Simulation summary

We ran PET-OMat-S+D3(BJ) (machine-learned potential) on AlInGa6Te6S2 (space group Cm, No. 8) and found that its atomic volume is 28 Å³/atom.

When Cd substituting for Al in V6AlSn (space group Pm-3) (1 in 4) is calculated with GGA-PBEsol, the mean density of states in a window of roughly ±0.4 eV centred on EF is 1.374 states/eV per atom.

When the (100) surface plane of Hf2Nb2CN2 (space group Imm2, No. 44) (11.0 Å film) is calculated with GGA-PBEsol, the surface formation energy is 1.8 J/m2.

We ran PET-OMat-S (machine-learned potential) on the (10-10) surface plane of Y3NiIn5 (space group P-62m, No. 189) (6.4 Å film) and found that its surface formation energy is 0.9 J/m2.

When Nb2BAs (space group P6_3/mmc, No. 194) is calculated with SevenNet-0 (machine-learned potential), the C44 is 56.52 GPa, the Poisson's ratio (Voigt–Reuss–Hill average) is 0.391, the vL (polycrystal) is 5.864 km s⁻¹, the S-wave velocity of the polycrystalline material is 2.485 km s⁻¹ and the ΘD (elastic) is 337.3 K.

We ran MS-B86bl on Cr2C (space group R-3m, No. 166) and found that its mean density of states in a window of roughly ±0.4 eV centred on EF is 0.858 states/eV per atom.

We ran GGA-PBEsol on PdSiGe2P2 (space group P1, No. 1) and found that its heat of formation is -0.2 eV atom⁻¹.

We ran GGA-PBEsol on neutral nickel on the antimony site (Ni_Sb) (next to 3 Ni and 1 Sb) in Ni3AuSb8 (space group R-3, No. 148) (48-atom cell) and found that its mean density of states in a window of roughly ±0.4 eV centred on EF is 0.452 states/eV per atom.

We ran LDA on Zr3RuLi2 (space group P4/mmm, No. 123) and found that its mean density of states in a window of roughly ±0.4 eV centred on EF is 1.021 states/eV per atom.

When the (10-11) surface plane of WN2 (space group P6_422, No. 181) (11.9 Å film) is calculated with r2SCAN+D3(BJ)+SOC (remark: doubtful: it includes the strain energy of another functional's geometry), the surface formation energy is 1.8 J/m2.

We ran BEEF-vdW on SrCu2SnSb2 (space group P-3m1, No. 164) and found that its mean density of states in a window of roughly ±0.4 eV centred on EF is 0.201 states/eV per atom.

When a neutral interstitial argon atom (Ar_i) in KNaIn2I4 (space group P2/m, No. 10) (32-atom cell, from the pure elements) is calculated with GGA-PBEsol, the formation enthalpy is 0.7 eV.

When the (110) surface plane of NbRuCu (space group I4mm, No. 107) (11.4 Å film) is calculated with HISS, the mean density of states in a window of roughly ±0.2 eV centred on EF is 0.413 states/eV per atom.

We ran r2SCAN+SOC on La4IrO7 (space group C2/m) and found that its mean density of states in a window of roughly ±0.4 eV centred on EF is 0.191 states/eV per atom.

When a substitutional gold atom (Au_Pt) in Pt (space group I4/mmm, No. 139) (1 in 32) is calculated with GGA-PBEsol, the substitution energy is 0.4 eV.

We ran HSE on a silicon substitutional on germanium (Si_Ge) (site 1 of 3) in La2Pt3HfGe4 (space group C222, No. 21) (1 in 12) and found that its mean density of states in a window of roughly ±0.4 eV centred on EF is 0.288 states/eV per atom.

When avogadrite (KBF4) is calculated with rev-vdW-DF2, the computed electronic band gap is 7.9 eV.

When Cu2InFeSe4 (space group I-42m) is calculated with r²SCAN, the length of lattice vector a is 5.710 Å, the lattice parameter c is 11.23 Å, the mass per unit volume is 5.567 g/cc, the avg. NN distance rNN is 2.436 Å and the minimum nearest-neighbour distance is 2.411 Å.

We ran MACE-MPA-0 (machine-learned potential) on a neutral interstitial boron atom (B_i) in Ta6WC7 (space group P-1, No. 2) (42-atom cell, from the pure elements) and found that its formation enthalpy is 2.6 eV.

When a cadmium substitutional on gallium (Cd_Ga) in TlSe-type In0.5Ga0.5Se (1 in 8) is calculated with GGA-PBEsol, the substitution energy is 0.6 eV.

When La2Ga2Sn (space group P4/mbm) is calculated with GGA-PBEsol, the mean density of states in a window of roughly ±0.4 eV centred on EF is 0.618 states/eV per atom.

We ran GGA-PBEsol on the (100) surface of HfCo2B2 (space group I4/mmm) (6.8 Å film) and found that its mean density of states in a window of roughly ±0.2 eV centred on EF is 0.733 states/eV per atom.

When CaH2PbO2Br2 (space group Cm, No. 8) is calculated with MACE-MPA-0 (machine-learned potential), the atomic volume is 19 Å³/atom.

When Cs2Na2MgCd3Sb4 (space group Cm, No. 8) is calculated with r²SCAN, the heat of formation is -0.5 eV atom⁻¹.

When La2Au4GaGe3 (space group C222, No. 21) is calculated with optB88-vdW, the mean density of states in a window of roughly ±0.4 eV centred on EF is 0.367 states/eV per atom.

We ran HSE on a two-dimensional (2D) nanosheet of Ge6SnSe8 and found that its computed max. energy gap near EF is 1.191 eV and its computed energy of the lowest unoccupied state relative to the highest occupied state is 1.191 eV.

When the (010) surface plane of Ta3Mo (space group Immm, No. 71) (9.2 Å film) is calculated with GGA-PBEsol, the computed electronic band gap is 0.0 eV.

When HfNb4MoN6 (space group R3, No. 146) is calculated with HSE, the heat of formation is -1.2 eV atom⁻¹.

When the (11-20) surface of Zr3N (space group R-3c) (14.0 Å film) is calculated with HSE, the computed electronic band gap is 0.0 eV.

When a two-dimensional (2D) nanosheet of ScSe5 (space group Cmcm, No. 63) (1 layer) is calculated with LDA (remark: doubtful), the vacuum work function is 5.7 eV.

When ZnSiO3 (space group Pnc2, No. 30) is calculated with r2SCAN+D3(BJ)-ATM, the atomic volume is 9 Å³/atom. Measurements on ZnSiO3 (C2/c) find a volume of 11.05 Å³/atom (diffraction).

We ran AM05 on a (10-10) film of La3In2Ge (about 9 Å thick (on the ordered crystal's own axes), with Ga for the outermost In) and found that its vacuum work function is 2.3 eV.